Calculated properties

PdY<sub>3</sub>Ge<sub>3</sub> (#44)
functional: r2SCAN
V/N: 22.2 Å^3/atom

In<sub>4</sub>Cu<sub>3</sub>Sr<sub>8</sub>N<sub>5</sub> (#71)
functional: r2SCAN+rVV10
Wulff shape elongation: 1.05
equilibrium morphology flatness: 1.04
area fraction of the dominant facet family in the Wulff shape: 28 %
area-weighted mean surface energy from the Wulff construction: 0.86 J/m²
formation energy ΔE<sub>f</sub> for a 5 nm crystallite: -0.500 eV/atom
ECS sphericity: 0.91

ErMnGe (Pnma), (101) surface
functional: r2SCAN
surface formation energy: 1.33 J/m²

Ni<sub>16</sub>Hf<sub>6</sub>Ge<sub>7</sub>(311) slab (#225), without spin polarization
functional: r2SCAN
surface formation energy: 2.29 J/m²

Ti<sub>4</sub>N (#12)
functional: r2SCAN
bulk elastic modulus: 151 GPa

ordered Ga<sub>0.75</sub>Al<sub>0.25</sub>N (#6)
functional: HSE06
calculated E<sub>g</sub>^dir: 3.73 eV
calculated E<sub>g</sub>^SOC: 3.73 eV
volumetric mass density: 5.45 g cm⁻³
energy relative to the most stable decomposition products: 4 meV atom⁻¹
measured: Ga0.75Al0.25N (alloy, amorphous): optical gap = 4.1 eV (film, from transmission cutoff near 300 nm, UV-visible transmission); Ga0.75Al0.25N (alloy, P63mc): band gap = 3.95 eV (film, 106 nm, 300 K, spectroscopic ellipsometry)

LuLa<sub>15</sub>Ba<sub>8</sub>O<sub>32</sub> (#166)
functional: HSE06
E<sub>f</sub>: -3.26 eV/atom

W<sub>5</sub>La<sub>36</sub>SeO<sub>72</sub> (#2)
functional: r2SCAN
V/N: 16.0 Å^3/atom

Zr<sub>3</sub>Te<sub>2</sub> (#139)
functional: r2SCAN+rVV10
E<sub>f</sub>: -0.85 eV/atom

gallium vanadate (GaVO<sub>4</sub>) (#82)
functional: r2SCAN
E<sub>f</sub>: -2.29 eV/atom

KZnInSe3 (Cmcm)
functional: r2SCAN
volumetric mass density: 4.74 g cm⁻³
energy relative to the most stable decomposition products: 58 meV atom⁻¹
E<sub>coh</sub> per atom: 3.02 eV/atom

MnMoV<sub>4</sub> (#123)
functional: r2SCAN
maximum on-site magnetic moment: 2.16 μ_B
saturation magnetic polarisation J<sub>s</sub>: 0.00 T
abs((N_↑ − N_↓)/(N_↑ + N_↓)) at E<sub>F</sub>: 0.00 %

BaBF<sub>5</sub> (#31), compare: mixture
functional: PBEsol
volume calculated with the PBEsol functional: 13.46 Å^3/atom
energy of formation ΔE<sub>f</sub> (GGA-PBEsol): -3.407 eV/atom

magnesium sesquicarbide (Mg<sub>2</sub>C<sub>3</sub>) (#12), interstitial B atom (B<sub>i</sub>)
functional: r2SCAN
remark: with one C atom pushed out of its site
relaxation volume of one B interstitial: 14.6 Å3

Pd<sub>4</sub>W(0001) slab (#166)
functional: r2SCAN
surface formation energy: 1.39 J/m²

GeSCl2 (Pnna), (100) surface
functional: r2SCAN
surface formation energy: 0.02 J/m²

NaGd2CuS4 (Cmcm)
functional: HSE06
calculated E<sub>g</sub>^dir: 1.98 eV
calculated E<sub>g</sub>^SOC: 1.88 eV

Mg3Si4O10(O2) (Cc)
functional: r2SCAN+rVV10
depth of the hole polaron level: 3.32 eV
hole self-trapping energy: 1.703 eV

W<sub>4</sub>Sr<sub>7</sub>O<sub>19</sub>(100) slab (#12)
functional: band alignment in G0W0 (on r2SCAN's bands)
remark: about 1.5 eV less on a face of like energy; the crystal distorts in a learned potential
IP (G0W0, most stable surface): 7.27 eV
E<sub>vac</sub> − E<sub>CBM</sub> (G_0W_0): 2.55 eV

Ni<sub>5</sub>SiS<sub>2</sub> (#139), neutral vacant S site (Va<sub>S</sub>), S-rich conditions
functional: r2SCAN
defect formation energy: 2.32 eV

CdTiO3 (Pna21)
functional: r2SCAN
volumetric mass density: 6.27 g cm⁻³
energy relative to the most stable decomposition products: 26 meV atom⁻¹
E<sub>coh</sub> per atom: 5.38 eV/atom
measured: CdTiO3 (orthorhombic, Pnma): density = 6.5 g/cm³ (298 K)

Pr2VO4(AsO4) (I-4m2)
functional: r2SCAN
V/N: 14.7 Å^3/atom

N3S3F3 (R-3), (11-23) surface
functional: r2SCAN+rVV10
surface formation energy: 0.14 J/m²

Cr<sub>2</sub>ScLiO<sub>8</sub> (#12)
functional: r2SCAN+U
bulk elastic modulus: 44 GPa

bismuth scandate (BiScO<sub>3</sub>) (#161)
functional: HSE06
calculated band gap: 4.29 eV

CuNaTe (#194)
functional: r2SCAN+rVV10
E<sub>f</sub>: -0.57 eV/atom

Pt3Sb (I4/mmm), (110) surface
functional: r2SCAN
vacuum work function: 4.61 eV

Rh<sub>4</sub>Ca<sub>3</sub>Ge<sub>4</sub> (#217)
functional: r2SCAN
total magnetic moment per atom: 0.00 μB per atom

V<sub>3</sub>TiC (#62)
functional: r2SCAN
E<sub>f</sub>: -0.34 eV/atom

ZrNa<sub>4</sub>Se<sub>4</sub> (#137), face: (0 0 1)
functional: a learned potential, on slabs that it relaxed and DFT didn't
⟨γ⟩_Wulff (MLIP-relaxed slabs, not DFT-relaxed): 0.30 J/m²
area fraction of the dominant facet family in the Wulff shape (MLIP-relaxed slabs, no DFT relaxation): 71 %
Wulff shape flatness (MLIP-relaxed slabs, no DFT relaxation): 1
Wulff shape elongation (MLIP-relaxed slabs, no DFT relaxation): 1.76
equilibrium morphology sphericity (slabs optimised by ML potential, not by DFT): 0.84
Wulff area fraction of {001} from slabs relaxed with a machine-learned potential and not with DFT: 0.00 %

CuB2C8N8 (C2/m)
functional: HSE06
calculated E<sub>g</sub>^dir: 4.82 eV

Sc<sub>7</sub>PdB<sub>24</sub>O<sub>48</sub> (#1)
functional: r2SCAN
remark: the magnetic order is undecided
maximum on-site magnetic moment: 0.57 μ_B
saturation magnetic polarisation J<sub>s</sub>: 0.01 T
energy change from FM to the most stable non-FM ordering: 0.0 meV per magnetic atom